Calculated properties

formula  symmetry  system  theory  remark  result  measured
MoIr3Si5  P3m1  -  GGA-PBEsol  -  formation energy per atom -0.49 eV/atom  -
Ag2FeCuBi2O8  P-4  -  r²SCAN  -  density of states within about 0.4 eV of the Fermi energy 0.302 states/eV per atom; spin polarisation in the vicinity of the Fermi level 18.51 %; largest atomic spin magnetic moment 2.973 μ_B  -
Fe13Ge3  Pm-3m  uniaxial strain ε = +1.5% along [110]  DFT-LDA  -  density of states within about 0.4 eV of the Fermi energy 1.019 states/eV per atom; spin polarisation in the vicinity of the Fermi level -12.57 %; largest atomic spin magnetic moment 2.396 μ_B  -
SnGa4Te7  Pc  -  HSE  doubtful: it includes the strain energy of another functional's geometry  formation energy per atom -0.40 eV/atom  -
Sn7Si2C3  Cm  -  r²SCAN  -  first-shell ⟨d⟩ at the Sn site 2.410 Å  -
UIr3  Pm-3m  -  DFT-LDA  -  volume 15.8 Å3/atom  volume = 16.28 Å³/atom (diffraction)
Rb2HgF6  Fm-3m  -  DFT-LDA  doubtful: the average over energy may be far from the value at the Fermi level itself, and can even change the other way  density of states within about 0.2 eV of the Fermi energy 0.947 states/eV per atom  -
Sr4Bi3SbO14  C2/m  -  GGA-PBEsol  -  harmonic average of the effective mass of holes over crystal directions 1.971 m₀  -
NbV2Pb6  C222  -  r²SCAN  -  volume 24.1 Å3/atom  -
Ga3PAs2  P-3m1  -  PBEsol+D3  -  volume 17.8 Å3/atom  -
Rb3NiO2  P4_2/mnm  ferromagnetic order  SCAN  -  largest atomic spin magnetic moment 0.865 μ_B  -
MgLa3O  Pmmm  -  r²SCAN  -  density of states within about 0.2 eV of the Fermi energy 0.947 states/eV per atom; arithmetic mean of the Voigt and Reuss shear moduli 24.70 GPa; isotropic Young's modulus in the Voigt–Reuss–Hill (VRH) scheme 62.52 GPa; Poisson's ratio from the Hill-averaged bulk and shear moduli 0.266; speed of sound (longitudinal, polycrystalline) 3.745 km/s; polycrystalline transverse sound velocity 2.116 km/s  -
CsICl6  R-3  (0001) plane strained biaxially by -3%  HSE  -  unit-cell edge length a 9.844 Å; c-axis length 9.258 Å; crystallographic density Dx 3.029 g/cm^3; average distance from each atom to its closest neighbor 2.627 Å; shortest Cl nearest-neighbour distance 2.467 Å; distance from Cl to its farthest first-shell neighbor 2.467 Å  -
Rb4Te3Se  Pm  on the lattice of Cs4Te3Se  TASK  -  threshold energy for strong absorption (10 per micrometer) 2.327 eV; reflectivity at 589 nm 14.15 %; refractive index at 589 nm 2.205; 589 nm extinction coefficient 0.034; refractive index at 193 nm 1.919; 193 nm extinction coefficient 0.623  -
Ga4NAs2P  R3m  P = 5 GPa  r²SCAN  -  unit-cell edge length a 3.719 Å; c-axis length 36.58 Å; crystallographic density Dx 5.387 g/cm^3; average distance from each atom to its closest neighbor 2.211 Å; shortest As nearest-neighbour distance 2.336 Å; distance from As to its farthest first-shell neighbor 2.401 Å  -
GaAlPAs  Pmm2  -  HSE  -  calculated direct gap Eg,dir 2.158 eV  -
cubic Laves phase NbCr2  -  uniaxial strain ε = +2% along [110]  TM  -  density of states within about 0.2 eV of the Fermi energy 1.087 states/eV per atom  -
MgHfPd2  Cmmm  -  PET-MAD-S 1.6 (machine-learned potential)  -  volume 17.4 Å3/atom  -
La5Ag4Zn  P4/mmm  -  AM05  doubtful: it includes the strain energy of another functional's geometry  formation energy per atom -0.15 eV/atom  -
Ga2AlN2P  Imm2  (010) plane strained biaxially by +1%  B1WC  -  calculated band gap Eg 1.13 eV  -
Cr5B3  I4/mcm  P = 3 GPa  r²SCAN-L  -  volume 9.0 Å3/atom  Cr5B3 (I4/mcm) at ambient pressure: volume = 9.91 Å³/atom (diffraction)
W2MoSe4Te2  P3m1  (0001) plane strained biaxially by +1.5%, remaining dimensions unchanged  DFT-LDA  -  harmonic average of the effective mass of holes over crystal directions 0.980 m₀  -
UPd2Ga3  P6/mmm  -  HISS  not the ground state  net magnetic moment μ 0.46 Bohr magnetons per atom  -
CuAgAl2S2Te2  C2  P1 ordered phase, 50% dissimilar pairs  HSE  -  energy relative to the P1 ordering with 67% unlike pairs 20.45 meV atom⁻¹  -
GaLuO3  P2/m  -  HSE  -  calculated band gap Eg 3.38 eV  -
CdGa2SnAs4  I-42m  -  PET-OMat-S+D3(BJ) (machine-learned potential)  -  elastic tensor component C44 33.46 GPa; Poisson's ratio from the Hill-averaged bulk and shear moduli 0.315; speed of sound (longitudinal, polycrystalline) 4.132 km/s; polycrystalline transverse sound velocity 2.146 km/s; Debye temperature from elastic constants 242.8 K  -
HfTaMn2  I41/amd  -  r²SCAN  doubtful: it includes the strain energy of another functional's geometry  configurational energy (P4/mmm ordering taken as zero) 5.395 meV atom⁻¹  -
Cd2Zn3Se3Te2  R3m  -  evGW@r²SCAN  -  calculated direct gap Eg,dir 1.171 eV  -
silver tantalate  Pm-3m  -  GGA-PBEsol  -  CBM effective mass 0.32 m₀  -
CaFeSb2O6  R3  on the lattice of CaFeBi2O6  r²SCAN  -  threshold energy for strong absorption (10 per micrometer) 2.367 eV; reflectivity at 589 nm 21.16 %; refractive index at 589 nm 2.700; 589 nm extinction coefficient 0.093; refractive index at 193 nm 2.086; 193 nm extinction coefficient 1.169  -
Cr5Ge3C  P63/mcm  -3.6% uniaxial strain along [0001]  r²SCAN  -  density of states within about 0.4 eV of the Fermi energy 0.688 states/eV per atom; spin polarisation in the vicinity of the Fermi level 23.35 %; largest atomic spin magnetic moment 2.098 μ_B  -
MoMnFeZn  F-43m  -  r²SCAN  doubtful  density of states within about 0.2 eV of the Fermi energy 0.399 states/eV per atom; mean Fermi velocity ⟨vF⟩ 2.727 10⁵ m/s; spin polarisation in the vicinity of the Fermi level -15.77 %; largest atomic spin magnetic moment 3.308 μ_B  -